Calculated properties

Formula & Symmetry & Case & Theory & Remark & Result & measured \\
\hline
MnAu & Pm$\bar{3}$m & - & GGA-PBE & not the ground state & electronic DOS in a window of about ±0.2 eV centered on the Fermi energy 0.521 states/eV per atom; average band velocity magnitude at E$_F$ 7.261 10⁵ m/s; spin polarisation of the electronic states near the Fermi level -37.99 %; largest atomic spin magnetic moment 4.283 Bohr magnetons & MnAu (distorted CsCl type, P4/mmm): ordered moment 3.5 μB (for Mn) \\
NiGeS$_2$ & P$\bar{3}$m1 & - & RPBE & - & electronic DOS in a window of about ±0.2 eV centered on the Fermi energy 0.626 states/eV per atom; average band velocity magnitude at E$_F$ 4.567 10⁵ m/s & - \\
GeSb$_2$S$_2$Te$_2$ & R3m & (0001)-plane biaxial strain: +1% & LDA & - & cell volume per atom 25.5 Å³ per atom & - \\
BiSb$_3$Se$_6$ & - & two-dimensional structure & GGA-PBEsol & - & EA 4.98 eV & - \\
PbF2 & Fm-3m & at 2.5 GPa & PBE+D3(BJ) & - & theoretical minimum direct band gap 4.561 eV & PbF2 (cubic, Fm-3m) at ambient pressure: band gap 5.0 eV \\
CoNiGeSi & P21 & +1% biaxial strain in the (001) plane & PET-MAD-S 1.6 (machine-learned potential) & - & cell volume per atom 11.6 Å³ per atom & - \\
Bi2Br3I3 & - & sheet & HSE06@PBE & doubtful & ionization potential 7.31 eV & - \\
CuPt-ordered In$_{0.5}$Ga$_{0.5}$Sb & R3m & - & PET-OMAD-S (machine-learned potential) & - & ΔH$_f$ -0.08 eV atom⁻¹ & - \\
Bi$_2$O$_2$Se & I4/mmm & under uniaxial strain of -1.5% in the [001] direction & GGA-PBE & - & theoretical minimum direct band gap 1.293 eV & - \\
MoZr$_3$N$_4$ & Cmmm & +1.5% uniaxial deformation along [010], cell otherwise fixed & r²SCAN & - & electronic DOS in a window of about ±0.2 eV centered on the Fermi energy 0.277 states/eV per atom & - \\
ordered LiTa$_{0.5}$Nb$_{0.5}$O$_3$ & R$\bar{3}$ & - & GGA-PBE & - & electron band mass 0.63 mₑ & - \\
CsGeI$_3$ & P4/mbm & - & GGA-PBE & - & ΔH$_f$ -0.96 eV atom⁻¹ & - \\
Ge5SiN8 & R-3m & - & GGA-PBEsol & - & theoretical VBM–CBM gap 2.13 eV & - \\
Li$_4$AsI & I4/mmm & - & PET-OMAD-S (machine-learned potential) & - & cell volume per atom 21.9 Å³ per atom & - \\
GaInYN$_3$ & C2/m & under 12 GPa & GGA-PBEsol & - & electron band mass 0.15 mₑ & - \\
TiMgO$_3$ & R3m & - & GW (G0W0@LDA) & - & theoretical minimum direct band gap 4.680 eV & TiMgO3 (geikielite, R-3): band gap 3.7 eV \\
ordered Hf$_{0.5}$Zr$_{0.5}$N & P$\bar{6}$m2 & - & LDA & doubtful & average band velocity magnitude at E$_F$ 4.680 10⁵ m/s & - \\
ReMo$_2$WSe$_8$ & Pmm2 & (010)-plane biaxial strain: -2% & PBE+D3(BJ) & - & lattice parameter along the a axis 3.187 Å; length of lattice vector b 12.88 Å; unit cell dimension c 5.558 Å; D$_{calc}$ 8.692 g/cm^3; average nearest-neighbor distance 2.512 Å; shortest W–X distance (X in the first shell) 2.518 Å & - \\
YGaN2 & P-4m2 & on the lattice of InGaN2 & LDA & - & lowest ω$_{opt}$(Γ) (< 0 if imaginary) 149.2 cm⁻¹ & - \\
ordered BeCd$_2$Se$_{0.5}$Te$_{2.5}$ & Pmm2 & - & GGA-PBEsol & doubtful & one-third of the trace of the high-frequency dielectric tensor 8.513; directionally averaged long-wavelength refractive index 2.918 & - \\
2H-WSSe & - & - & rev-vdW-DF2 & - & cell volume per atom 19.4 Å³ per atom & - \\
rock-salt MgO & - & (001)-plane biaxial strain: +1.6% & GGA-PBEsol & - & lowest ω$_{opt}$(Γ) (< 0 if imaginary) 343.0 cm⁻¹; one-third of the trace of the high-frequency dielectric tensor 3.194; directionally averaged long-wavelength refractive index 1.787; signed birefringence (n$_ε$ − n$_ω$) -0.017 & unstrained MgO (Fm-3m): refractive index 1.74 (mean index); unstrained MgO (rocksalt, Fm-3m): electronic permittivity 2.95 (single crystal, 295 K, infrared reflectance) \\
MnNi & P4/mmm & under uniaxial strain of -0.75% in the [001] direction & GGA-PBE & doubtful & electronic DOS in a window of about ±0.4 eV centered on the Fermi energy 0.924 states/eV per atom & - \\
Sr2TiGeO6 & Fm-3m & - & r²SCAN & - & cell volume per atom 11.5 Å³ per atom & - \\
PbGeSi$_2$O$_8$ & C2/m & - & GGA-PBEsol & - & direction-averaged hole mass m$_h$ (harmonic mean) 1.376 mₑ; G$_{Hill}$ 122.8 GPa; Young's modulus (Voigt–Reuss–Hill average) 312.9 GPa; Poisson's ratio (Hill) 0.274; polycrystalline longitudinal sound velocity 7.696 km/s & - \\
CsPbBr2I & Imma & C2/m order & GGA-PBEsol & - & cell volume per atom 43.1 Å³ per atom & - \\
double perovskite MoZnBa$_2$O$_6$ & - & under 16 GPa & GGA-PBE & doubtful & static dielectric constant ε$_0$ 23.7 & - \\
wurtzite GaN & P63mc & - & SCAN & - & cell volume per atom 11.4 Å³ per atom & volume 11.52 Å³/atom (diffraction) \\
Cd3S2Se & P-3m1 & - & r²SCAN & - & cell volume per atom 21.2 Å³ per atom & - \\
AlBNSb & Pmm2 & - & PBE+D3(BJ) & - & electronic DOS in a window of about ±0.2 eV centered on the Fermi energy 0.243 states/eV per atom & - \\
AgLi$_5$Cl$_6$ & P$\bar{3}$m1 & under uniaxial strain of -3% in the [1$\bar{1}$00] direction & GGA-PBEsol & - & cell volume per atom 16.7 Å³ per atom & - \\
TiNbGe4 & F222 & - & GGA-PBEsol & - & ΔH$_f$ -0.49 eV atom⁻¹ & - \\